First-principles data

1. SnSi3 (space group Fmm2): PBEsol atomic volume 25 Å³/atom
2. HfZrSi2O8 (space group I-4m2, no. 119), (001) plane strained biaxially by +1.5%: LDA atomic volume 11 Å³/atom
3. CdZnO2 (space group Cm, no. 8): PET-OMat-S+D3(BJ) (machine-learned potential) atomic volume 14 Å³/atom
4. CaGa2P2 (space group P63/mmc), at 2 GPa: PET-OMAD-S (machine-learned potential) wavenumber of the lowest-lying optical phonon at the Brillouin zone centre (negative if imaginary) 56.74 1/cm
5. RuPtNi2Ge4 (space group Pm, no. 6): PBEsol DOS within ~0.2 eV of E_F 0.350 states/eV per atom
6. InGaAl2Sb4 (space group P3m1, no. 156): PBEsol wavenumber of the lowest-lying optical phonon at the Brillouin zone centre (negative if imaginary) 23.19 1/cm
7. ZnGeCS (space group Pmm2, no. 25): rev-vdW-DF2 calculated minimum vertical band gap 0.737 eV
8. PHF2 (space group P212121), +2% biaxial strain in the (001) plane, other dimensions held: r2SCAN+D3(BJ) nearest-neighbor distance averaged over all atoms 1.508 Å, smallest first-neighbour distance of fluorine 1.600 Å, longest F bond length in the first coordination shell 1.609 Å
9. In2SeS, freestanding sheet, uniaxial ΔL/L_0 = +2% along the in-plane direction orthogonal to a shortest lattice vector: MACE-MPA-0 (machine-learned potential) ΔE vs. the undeformed cell 2.248 meV atom⁻¹, uniaxial stress (tension positive) 1.024 N/m
10. AlBN2 (space group P-6m2, no. 187), pressurized to 2 GPa: GW (G0W0 from LDA) calculated band gap 3.6 eV
11. Fe3CoNi2 (space group P4/mmm, no. 123): PBEsol net magnetic moment μ 1.8 μB per atom
12. WS3 (space group P4/nmm, no. 129): r2SCAN (remark: doubtful: it includes the strain energy of another functional's geometry) enthalpy of formation -0.1 eV/atom
13. Sn2GeSeTe2 (space group P3m1, no. 156): PBE polycrystalline shear modulus in the Voigt-Reuss-Hill approximation 18.70 GPa, polycrystalline Young's modulus (Hill) 46.58 GPa, elastic modulus C11 75.64 GPa, elastic modulus C12 18.89 GPa, elastic modulus C13 19.08 GPa
14. YAl3N4 (space group Pm-3m, no. 221), in the ScAl3N4 lattice: PBE electron effective mass 0.33 mₑ
15. K3P (space group P6_3/mmc, no. 194): LDA ρ 1.919 g/cm^3, nearest-neighbor distance averaged over all atoms 3.205 Å, a-axis lattice constant 5.513 Å, c 9.745 Å, ⟨d⟩ from the P site to its 5 NNs 3.201 Å [measured: a = 5.691, c = 10.05 Å (Na3As type)]
16. ZrTiSi2 (space group Cmmm): PBE DOS within ~0.2 eV of E_F 0.565 states/eV per atom
17. 3R-MoS2, (0001) plane strained biaxially by +1%: PBE+D3(BJ) (0001) out-of-plane strain -0.530 %
18. AgInSn (space group Amm2, no. 38): PET-OMat-S (machine-learned potential) (remark: doubtful: it relaxed to a cell whose proportions differ from the given one's by over 8%) atomic volume 24 Å³/atom
19. TiNiGe (space group Pnma, no. 62), (010) plane strained biaxially by +2.4%: BLYP atomic volume 15 Å³/atom
20. SnS2 (space group Fd-3m, no. 227): PET-OMAD-S+D3(BJ) (machine-learned potential) enthalpy of formation -0.6 eV/atom [measured: SnS2 (berndtite, P-3m1): formation enthalpy -40 kcal/mol]
21. cubic BaZrO3 (space group Pm-3m, no. 221): r2SCAN calculated minimum vertical band gap 4.005 eV [measured: smallest direct gap 4.89 eV (cubic perovskite, UV-visible transmittance)]
22. Nb2S3Se, freestanding sheet: GFN1-xTB (tight binding) calculated band gap 0.0 eV
23. 6H-SiC (space group P6_3mc, no. 186), relaxed from P63mc polymorph 2: Tersoff (force field) total-energy difference E − E_P3m1 -489.9 meV atom⁻¹
24. W3Re (space group P2/m, no. 10), (001) plane strained biaxially by -1%: PBEsol a-axis lattice constant 2.693 Å, unit-cell parameter b 4.391 Å, c 5.237 Å, ρ 20.09 g/cm^3, nearest-neighbor distance averaged over all atoms 2.693 Å, smallest first-neighbour distance of tungsten 2.693 Å